First-principles data

calcium magnesium bismuth iodide (CaMgBiI) (R-3m)
functional: DFT-LDA
average volume per atom: 32.4 Å³/atom

CoMn3Ni4 (P4/mmm), +1.6% uniaxial strain along [110]
functional: DFT (PBEsol)
remark: not the ground state
average volume per atom: 10.5 Å³/atom

tungsten hafnium titanium oxide (WHfTiO6) (P312)
functional: PET-OMat-S (machine-learned potential)
average volume per atom: 11.7 Å³/atom

Hf2PdAg intermetallic (Fm-3m)
functional: HSEsol
average volume per atom: 18.5 Å³/atom

Fe2CoNiPd4P4 (I-42m)
functional: DFT (r2SCAN)
average volume per atom: 12.5 Å³/atom

4H hexagonal elemental silver, -1.2% uniaxial strain along [11-20]
functional: hybrid DFT (HSE06)
average volume per atom: 17.7 Å³/atom
expt.: unstrained Ag (P63/mmc): volume = 18.04 Å³/atom (diffraction)

BiSbSe3 (P2/m)
functional: rVV10
average volume per atom: 29.1 Å³/atom

CoPS (P213)
functional: HSEsol
average volume per atom: 12.7 Å³/atom

tin triphosphide (Pmm2)
functional: DFT (PBEsol)
average volume per atom: 18.7 Å³/atom
expt.: SnP3 (R-3m): volume = 20.65 Å³/atom (diffraction)

cesium bismuth bromide perovskite, -1.5% biaxial strain in the (0001) plane
functional: hybrid DFT (HSE06)
average volume per atom: 40.4 Å³/atom
expt.: unstrained Cs3Bi2Br9 (P-3m1): volume = 38.79 Å³/atom (diffraction)

magnesium indium niobium oxide (Mg2InNbO6) (R3)
functional: DFT-LDA
average volume per atom: 10.9 Å³/atom

Lu2Si2Se7 (C2/m)
functional: DFT (r2SCAN)
average volume per atom: 27.5 Å³/atom